{"compound": "BaSrMgP2", "space_group": "Cmc21", "method": "r2SCAN+rVV10", "lattice thermal conductivity along the a axis at room temperature from the Boltzmann transport equation with r2SCAN [W/m-K]": 3.92, "κ_lat,b (300 K, BTE, r2SCAN) [W/m-K]": 1.67, "c-axis κ_lat at room temperature from first-principles Boltzmann transport (r²SCAN) [W/m-K]": 2.91, "cutoff MFP giving half of the total lattice thermal conductivity at room temperature by the BTE with the r2SCAN meta-GGA [nm]": 34.7, "isotope-pure κph at room temperature, averaged over directions (BTE, r2SCAN) [W/m-K]": 2.86, "Γ_4ph/Γ_total of heat-carrying phonons at room temperature (r2SCAN, BTE) [%]": 4.7}
{"compound": "Cd3SbCl3", "space_group": "Pm", "method": "HSE06", "computed lowest direct bandgap [eV]": 1.44}
{"compound": "Lu4Hf3O12", "space_group": "P-1", "system": "(111) surface plane", "method": "r²SCAN", "surface energy γ [J m-2]": 1.06}
{"compound": "AgAlTeS", "space_group": "Cc", "method": "r²SCAN", "lattice thermal conductivity along the a axis at room temperature from the Boltzmann transport equation with r2SCAN [W/m-K]": 1.17, "κ_lat,b (300 K, BTE, r2SCAN) [W/m-K]": 0.97, "c-axis κ_lat at room temperature from first-principles Boltzmann transport (r²SCAN) [W/m-K]": 1.37, "cutoff MFP giving half of the total lattice thermal conductivity at room temperature by the BTE with the r2SCAN meta-GGA [nm]": 39.3, "isotope-pure κph at room temperature, averaged over directions (BTE, r2SCAN) [W/m-K]": 1.15, "Γ_4ph/Γ_total of heat-carrying phonons at room temperature (r2SCAN, BTE) [%]": 21.5}
{"compound": "zirconium thallium carbide MAX phase", "method": "r²SCAN", "intrinsic (phonon-limited) resistivity along the easy transport direction at room temperature [micro-ohm cm]": 10.67}
{"compound": "Cu2ZnO4", "space_group": "I41/amd", "system": "temperature: 300", "method": "r²SCAN", "largest eigenvalue of κ_lat (r2SCAN, phonon BTE, T = 300 K) [W/m-K]": 32.49, "isotope-pure κph at room temperature, averaged over directions (BTE, r2SCAN) [W/m-K]": 25.00, "Γ_4ph/Γ_total of heat-carrying phonons at room temperature (r2SCAN, BTE) [%]": 6.3, "cutoff MFP giving half of the total lattice thermal conductivity at room temperature by the BTE with the r2SCAN meta-GGA [nm]": 50.4, "lattice thermal conductivity along the a axis at room temperature from the Boltzmann transport equation with r2SCAN [W/m-K]": 32.49, "κ_lat,b (300 K, BTE, r2SCAN) [W/m-K]": 32.49}
{"compound": "Ba3PbBi2O9", "space_group": "C2/m", "method": "r²SCAN", "net magnetization [μB/atom]": 0.00}
{"compound": "Al2Si2O7", "space_group": "C2/c", "method": "Boltzmann equation in r2SCAN+rVV10", "off-diagonal fraction κOD/κL at room temperature (BTE, r2SCAN) [%]": 2.51, "κL anisotropy (max/min) at room temperature from the r²SCAN phonon BTE": 1.17, "minimum over directions of the lattice thermal conductivity κl at room temperature from r2SCAN Boltzmann transport [W/m-K]": 20.61, "mean relative phonon linewidth at room temperature (BTE, r2SCAN) [%]": 0.74, "direction-averaged lattice contribution to the thermal conductivity at room temperature from Boltzmann transport theory at the r2SCAN level [W/m-K]": 21.79, "direction-averaged lattice thermal conductivity κL for 20 nm grains at room temperature from dispersion-corrected r2SCAN [W/m-K]": 6.15}
{"compound": "CaRhP", "space_group": "P213", "system": "(110) surface plane", "method": "r²SCAN", "workfunction [eV]": 2.60}
{"compound": "HfNi2ZnAl4", "space_group": "I4/mmm", "system": "(114) surface plane, spin-restricted", "method": "r²SCAN", "workfunction [eV]": 4.35}
{"compound": "strontium copper tellurate", "space_group": "I4/m", "method": "r2SCAN+U+rVV10", "max. atomic moment [μ_B]": 0.73, "volume magnetization μ0M [T]": 0.00, "magnetic energy difference ΔE = E_other − EFM (lowest-energy other order) [meV per magnetic atom]": -4, "lab value": "ordered moment 0.69 μB (for Cu, at 1.5 K, by neutron diffraction)"}
{"compound": "alpha-bismuth tetratitanate", "method": "r2SCANh", "mean atomic volume [Å^3/atom]": 12.2, "lab value": "volume 12.19 Å³/atom (diffraction)"}
{"compound": "Sb4S3", "space_group": "Pnma", "method": "HSE06+D3", "net magnetization [μB/atom]": 0.00}
{"compound": "Mn3Ni5", "space_group": "Cmmm", "method": "Meep, on r2SCAN", "wire-grid polarizer extinction ratio at 365 nm [dB]": 30.0, "wire-grid polarizer transmittance at 365 nm [%]": 71}
{"compound": "Ag3PSe4", "space_group": "Pmn21", "method": "r2SCAN, for one domain at 0 K", "magnitude of the longitudinal piezoelectric coefficient d33 along c [pC/N]": 10.4}
{"compound": "ZnIn2SnO6", "space_group": "R3", "method": "r2SCANh", "computed energy band gap [eV]": 2.84}
{"compound": "AgMg2InS4", "space_group": "Cm", "method": "r2SCAN+rVV10", "lattice thermal conductivity along the a axis at room temperature from the Boltzmann transport equation with r2SCAN [W/m-K]": 1.06, "κ_lat,b (300 K, BTE, r2SCAN) [W/m-K]": 2.36, "c-axis κ_lat at room temperature from first-principles Boltzmann transport (r²SCAN) [W/m-K]": 1.52, "cutoff MFP giving half of the total lattice thermal conductivity at room temperature by the BTE with the r2SCAN meta-GGA [nm]": 5.5, "isotope-pure κph at room temperature, averaged over directions (BTE, r2SCAN) [W/m-K]": 1.63, "4ph share of heat-carrying phonon scattering at room temperature in vdW-corrected r2SCAN [%]": 27.9}
{"compound": "PtTe5", "space_group": "P21/m", "method": "r²SCAN", "net magnetization [μB/atom]": 0.00}
{"compound": "Sr3Ge2O7", "space_group": "I4/mmm", "method": "G0W0@r2SCAN (with r2SCAN's spin-orbit coupling added)", "computed smallest direct gap from G0W0 with spin-orbit coupling [eV]": 4.55, "computed Eg,dir − Eg (G0W0+SOC) [eV]": 0.55}
{"compound": "Rb2AgTaS4", "space_group": "Fddd", "method": "HSEsol", "mean atomic volume [Å^3/atom]": 29.3, "lab value": "volume 29.64 Å³/atom (diffraction)"}
{"compound": "spinel MgSc2Se4", "space_group": "Fd-3m", "method": "r²SCAN", "net magnetization [μB/atom]": 0.00}
{"compound": "SmMgAl4", "space_group": "F-43m", "method": "r²SCAN", "E_form [eV/atom]": -0.25}
{"compound": "TiFe", "space_group": "Pm-3m", "system": "(110) surface, no spin", "method": "r²SCAN", "surface energy γ [J m-2]": 2.95}
{"compound": "Ba2ZnO3", "space_group": "C2/c", "method": "r2SCANh", "computed energy band gap [eV]": 4.29}
{"compound": "orthorhombic distrontium silicide", "method": "r²SCAN", "E_form [eV/atom]": -0.46, "lab value": "formation enthalpy -119.1 kJ/mol (powder, 298 K, Knudsen effusion mass spectrometry and weight loss)"}
{"compound": "Y3CuSnSe7", "space_group": "P63", "method": "perturbation theory (r2SCAN)", "high-frequency dielectric constant ε∞ used in the AMSET calculation": 8.5}
{"compound": "CoBe2", "space_group": "Fd-3m", "method": "r²SCAN", "mean atomic volume [Å^3/atom]": 8.3}
{"compound": "ordered HgTe0.25Se0.25S0.5", "space_group": "I-42m", "method": "r2SCAN+rVV10, harmonic", "r2SCAN-calculated lowest optical vibrational frequency at Γ (minus sign for imaginary modes) [cm^-1]": 10, "r2SCAN maximum zone-center phonon frequency without the nonanalytic correction [cm^-1]": 255, "lowest phonon frequency at cell-doubling wave vectors from r2SCAN (negative values denote imaginary modes) [cm^-1]": -10, "wavenumber of the largest imaginary mode at the r²SCAN level (written as negative, 0 if absent) [cm^-1]": -10, "max. phonon freq. (r2SCAN) [cm^-1]": 261}
{"compound": "lanthanum indate", "space_group": "P63cm", "method": "Boltzmann equation in r2SCAN", "off-diagonal fraction κOD/κL at room temperature (BTE, r2SCAN) [%]": 4.83, "κL anisotropy (max/min) at room temperature from the r²SCAN phonon BTE": 1.11, "minimum over directions of the lattice thermal conductivity κl at room temperature from r2SCAN Boltzmann transport [W/m-K]": 11.69, "mean relative phonon linewidth at room temperature (BTE, r2SCAN) [%]": 2.50, "direction-averaged lattice contribution to the thermal conductivity at room temperature from Boltzmann transport theory at the r2SCAN level [W/m-K]": 12.13}
{"compound": "K5Bi2As2", "space_group": "C2/m", "method": "r2SCAN+rVV10", "bulk modulus [GPa]": 17}
{"compound": "farringtonite-type Co3(PO4)2", "space_group": "P21/c", "method": "r2SCAN+U", "bulk modulus [GPa]": 87, "lab value": "bulk modulus 75 GPa (farringtonite-type monoclinic, 300 K, high-pressure powder XRD)"}
{"compound": "ScZrNi2SnSb", "space_group": "R3m", "method": "r²SCAN", "net magnetization [μB/atom]": 0.00}